Calculated properties

According to HSE, Ag3F8 [P21/c] has a computed E_g (direct) of 2.49 eV. At the GGA-PBE level, Tl2SnCl6 (thallium hexachlorostannate) [Fm-3m, no. 225] shows a V/N of 30.1 Å3/atom. When Tl2SnCl6 (Fm-3m) is measured, the volume is 27.53 Å³/atom (diffraction). According to PBEsol+DMFT at 600 K with a fixed double counting, Mn4Be3 [P6/mmm, no. 191] (double counting: fixed, kelvin: 600) has a spectral weight on magnetic ions normalised to the total at the poorer edge of the DMFT energy gap, assigned 0 if there is no gap or a broad band sets it of 0.0 %. At the r²SCAN+U level, K2AgCrF6 [Fm-3m] (remark: the magnetic order is undecided) shows a magnetization M of 0.00 μ_B/atom. According to r²SCAN+rVV10, AgBiOS [Pcca] has a V/N of 17.8 Å3/atom. According to r²SCAN+rVV10, BaAgO2Cl [Fmmm] has a rigidity modulus of 17 GPa and a Young's modulus of elasticity of 47 GPa. According to r²SCAN, Ba2CdO2S [R3m] has a ΔH_f of -2.15 eV/atom. At the r²SCAN+U level, Sr2CoTi2O7 [C2/c, no. 15] shows a ΔH_f of -2.93 eV/atom. According to r²SCAN+rVV10, TlPt2S3 [P-3m1, no. 164] has a rigidity modulus of 25 GPa and a Young's modulus of elasticity of 63 GPa. According to GGA-PBE, KCr2O4 [P21/m] has a ΔH_f of -1.95 eV/atom. At the r²SCAN level, GdTi3Ni3Sn4 [R3m] shows a highest magnetic moment on any atom of 7.11 μ_B, a net magnetization of 0.39 T, a magnitude of the spin polarisation P at the Fermi energy of 9 % and a FM stabilisation energy against the most favourable competing order of 0.0 meV per magnetic atom. At the r²SCAN level, LuPb2 [Immm] shows a V/N of 28.1 Å3/atom. Experimentally, LuPb2 (I4/mmm) has a volume of 30.03 Å³/atom (diffraction). According to r²SCAN, BaPt5Ge3 [Cmcm, no. 63] has a V/N of 18.9 Å3/atom. At the r²SCAN level, CsMgBr3 (cesium magnesium bromide) [P6_3/mmc, no. 194] shows a mass per unit volume of 3.96 g cm⁻³, a decomposition energy ΔE_d (compound minus competing phases) of -34 meV atom⁻¹ and a cohesive energy E_c of 3.18 eV/atom. According to r²SCAN+U+rVV10, Mn3W2Br12 [C2/m, no. 12] has a mass per unit volume of 4.97 g cm⁻³ and a decomposition energy ΔE_d (compound minus competing phases) of 26 meV atom⁻¹. At the r²SCAN level, Mg2Cu2BeSi [Cmcm] shows a magnetization M of 0.00 μ_B/atom.